DFT results

DFT (PBE) run on BaCoGe2 [Pnma, No. 62] finished: formation enthalpy = -0.41 eV per atom
DFT (PBE) run on AgSn3 [P-6m2, No. 187] finished: incompressibility = 51 GPa
DFT (PBE) run on InSe, sheet, +2.4% biaxial strain in its plane finished: average nearest-neighbor distance = 2.700 Å, thickness excluding van der Waals radii = 5.275 Å, shortest center-to-vertex distance in the Se coordination polyhedron = 2.700 Å, longest center-to-vertex distance in the Se coordination polyhedron = 2.700 Å
r2SCAN meta-GGA run on MgCoSnO4 [Pnma] finished: net magnetization = 0.43 μ_B/atom
SCAN run on MgZn4Se3Te2 [R3m, No. 160], on the lattice of MgCd4Se3Te2 finished: average electron effective mass = 0.10 m_0
PET-MAD-S 1.6 (machine-learned potential) run on beta-AuCd, +1.6% biaxial strain in the (001) plane finished: strain-induced change in total energy = 0.080 meV/atom, average in-plane stress (tensile positive) = 0.117 GPa
Stillinger-Weber (force field) run on 8H-zinc sulfide, +1.5% uniaxial strain along [0001] finished: atomic volume = 19.8 A^3/atom [observed: unstrained ZnS (8-layer polytype, P63mc): volume = 19.71 Å³/atom (diffraction)]
DFT (PBE) run on BaTaO3 [Pm-3m, No. 221] finished: electronic density of states near the Fermi level (within about 0.2 eV) = 0.243 states/eV per atom, modulus of rigidity (Hill average) = 92.59 GPa, E_Hill = 236.8 GPa, elastic stiffness constant C11 = 345.0 GPa, elastic stiffness constant C12 = 95.05 GPa, elastic stiffness constant C44 = 75.64 GPa
DFT (PBEsol) run on V2TaCrC4 [C2/m, No. 12], on the lattice of V2TaMoC4 finished: electronic density of states near the Fermi level (within about 0.2 eV) = 0.502 states/eV per atom, spin polarization P close to the Fermi level = -1.48 %, largest local magnetic moment (spin contribution) = 1.637 μ_B
DFT-LDA run on Li2ScYS4 [C2/m, No. 12] (remark: doubtful) finished: average electron effective mass = 0.52 m_0
HSE06@PBE run on GeY2S4 [I-4m2, No. 119], +0.75% uniaxial strain along [001] finished: calculated minimum direct energy gap = 1.977 eV
r2SCAN meta-GGA run on face-centered cubic cobalt finished: atomic volume = 10.9 A^3/atom [observed: volume = 11.17 Å³/atom (diffraction)]
GLLB-SC run on ordered Ga0.4Al0.6Sb [Cm, No. 8] (remark: doubtful) finished: average electron effective mass = 0.07 m_0
DFT (PBEsol) run on hafnium disilicide (HfSi2) [I4/mmm, No. 139] finished: electronic density of states near the Fermi level (within about 0.2 eV) = 0.660 states/eV per atom, Fermi velocity averaged over the Fermi surface = 5.564 10⁵ m/s, energy relative to the Cmcm phase = 233.8 meV/atom
DFT (PBEsol) run on TiNb2CN2 [I4mm], +1.6% uniaxial strain along [001] finished: electronic density of states near the Fermi level (within about 0.2 eV) = 0.405 states/eV per atom
PET-OMAD-S+D3(BJ) (machine-learned potential) run on HfGeSiN4 [Pm] finished: lowest zone-centre optic mode frequency (negative when imaginary) = -185.2 cm^-1
PBE0@PBE run on germanium phosphide (GeP), free-standing 2D crystal, +1% biaxial strain in its plane finished: calculated bandgap energy = 2.92 eV
DFT-LDA run on BiSbTe4 [P-6m2, No. 187] finished: atomic volume = 31.3 A^3/atom
HSE06@PBE run on wurtzite zinc oxide [P63mc, No. 186], at 10 GPa finished: calculated minimum direct energy gap = 2.620 eV [observed: ZnO (hexagonal, P63mc) at ambient pressure: band gap = 3.3 eV]
r2SCAN+D3(BJ) run on tin disulfide (SnS2) [Fd-3m, No. 227] (remark: doubtful: it includes the strain energy of another functional's geometry) finished: formation enthalpy = -0.59 eV per atom [observed: SnS2 (P-3m1): formation enthalpy = -167 kJ/mol (298 K)]
DFT (PBE) run on cubic silver oxide, -2.4% biaxial strain in the (001) plane, other dimensions held finished: average nearest-neighbor distance = 2.052 Å, shortest center-to-vertex distance in the Ag coordination polyhedron = 2.052 Å, longest center-to-vertex distance in the Ag coordination polyhedron = 2.052 Å
r2SCAN meta-GGA run on ordered TiS1.5Te0.5 [P3m1, No. 156] finished: electronic density of states near the Fermi level (within about 0.2 eV) = 0.550 states/eV per atom
SCAN run on cubic CsGeCl3 [Pm-3m] finished: calculated bandgap energy = 0.96 eV
DFT (PBEsol) run on α-silicon nitride, -2% uniaxial strain along [1-100] finished: strain-induced change in total energy = 4.339 meV/atom, uniaxial stress σ (positive in tension) = -6.532 GPa